Calculations on AuBiSr (#194) with DFT (r2SCAN) yield a cell volume per atom of 30.0 Å^3/atom. In experiments on it, the volume is 28.80 Å³/atom (diffraction).
With DFT (PBEsol), we obtain for Bi3Co2MnS6 (#12) a cell volume per atom of 19.6 Å^3/atom.
With BLYP, we obtain for MoN2Zn (#186) a density of states within about 0.2 eV of the Fermi energy of 0.038 states/eV per atom.
Calculations on Cr6GaGe (#200) (+2.4% biaxial strain in the (001) plane) with r2SCAN-L yield a density of states within about 0.2 eV of the Fermi energy of 0.804 states/eV per atom.
With hybrid DFT (HSE06), we obtain for CrTi2 (#139) (-3% biaxial strain in the (001) plane) a calculated VBM–CBM gap of 0.00 eV.
With rVV10, we obtain for C4H11NO2S (#31) (+3.38% shear strain between [100] and [001]) an electron effective mass m* of 0.99 m_0.
Calculations on PdSb2U (#129) with DFT (PBEsol) yield a net magnetization of 0.00 μ_B/atom.
Calculations on AuH2LiS2 (#6) with GW (G₀W₀@PBE) yield a calculated direct band gap of 1.679 eV.
With DFT (r2SCAN), we obtain for Lu2AsSb (R-3m) an enthalpy of formation of -1.44 eV per atom.
With DFT (PBEsol), we obtain for As3Cd2CsMg2 (#115) an elastic stiffness constant C13 of 14.31 GPa, an elastic stiffness constant C33 of 40.31 GPa, an elastic stiffness constant C44 of 13.06 GPa, a Poisson's ratio ν_H in the Hill approximation of 0.242, a polycrystalline longitudinal sound velocity of 3.331 km/s and a transverse sound velocity v_t of the polycrystalline aggregate of 1.943 km/s.
With DFT (r2SCAN), we obtain for Be4Te5Zn (#119) a strong-absorption onset (α = 10 μm⁻¹) of 3.649 eV, a reflectivity R(λ = 589 nm) of 23.46 %, an index of refraction n for 589 nm light of 2.878, an imaginary refractive index (589 nm) of 0.000, an index of refraction n for 193 nm light of 1.710 and an imaginary refractive index (193 nm) of 3.001.
Calculations on C40 VSi2 (P6222) with optB88-vdW yield a density of states within about 0.2 eV of the Fermi energy of 0.571 states/eV per atom.
With hybrid DFT (HSE06), we obtain for CoCr2Se4 (#12) a net magnetization of 1.00 μ_B/atom.
With MACE-MPA-0 (machine-learned potential), we obtain for Ag3Mn2 (#139) (remark: not the ground state) a lowest zone-center optical phonon frequency (negative if imaginary) of 96.26 cm^-1.
With rMS-RPBEl, we obtain for CaCuO2 (#123) (+3.6% shear strain between [001] and [100]) a calculated VBM–CBM gap of 0.00 eV. When unstrained CaCuO2 (P4/mmm) is measured, the band gap is 1.5 eV.
Calculations on Ag2F5In (#63) with N12 yield a calculated VBM–CBM gap of 1.52 eV.